First-principles data

| crystal | symmetry | functional | volume [Å^3/atom] | lab value |
|---|---|---|---|---|
| stannite Cu2CdSiTe4 | I-42m | PET-MAD-S 1.6 (machine-learned potential) | 28.0 | - |
| Cs2GeCl4Br2 | I4/mmm | r2SCAN | 32.1 | - |
| TiSi3O8 | Immm | r2SCAN | 8.5 | - |
| BaLaNO | R3m | MACE-MPA-0 (machine-learned potential) | 20.0 | - |
| CeS2 | P4/nmm | SevenNet-0 (machine-learned potential) | 21.0 | CeS2 (Pnma): volume = 22.42 Å³/atom (diffraction) |
| ordered InAs0.5Sb0.5 | P-4m2 | PBEsol | 31.4 | - |
| ordered ZrTe1.5Se0.5 | Cm | PBEsol | 24.4 | - |
| Mg2TaN3 | C2/c | HSE06 | 12.2 | - |